First-principles data

formula; space group; case; theory; result; experimental value
ZrPS; P4/nmm, #129; -; HSE06 hybrid DFT; computed band gap 0.00 eV; -
CaCd5; P6/mmm, #191; -; PET-OMAD-S (machine-learned potential); bulk modulus 54 GPa; -
TaCu2Al3; P4/mmm; on the lattice of TaCu2Zn3; GGA-PBEsol; resistivity times mean free path, ρλ (along c) 14.79 10⁻¹⁶ Ω m²; -
NiSe2; P-3m1, #164; -; r²SCAN+D3(BJ); volume 18.0 Å³/atom; NiSe2 (Pa-3): volume 17.67 Å³/atom (diffraction)
HfV3S3Se5; P3m1, #156; -; HISS; largest spin moment on one atom 1.761 μB; -
SiC; C2/m; -3.6% uniaxial strain along [100]; HSE06 hybrid DFT; computed band gap 0.77 eV; unstrained SiC (hexagonal, P63mc): band gap 3.26 eV
BaMgAu2Sn; I-4m2, #119; -; HSE06 hybrid DFT; "elastic constant C33 70.30 GPa; elastic constant C44 27.45 GPa; Poisson's ratio (Hill average) 0.342; longitudinal speed of sound in a polycrystal 3.124 km/s; transverse speed of sound in a polycrystal 1.530 km/s; elastic Debye temperature 173.3 K"; -
VClBr3; Pmn2_1, #31; at 2 GPa; r²SCAN+rVV10; volume 27.7 Å³/atom; -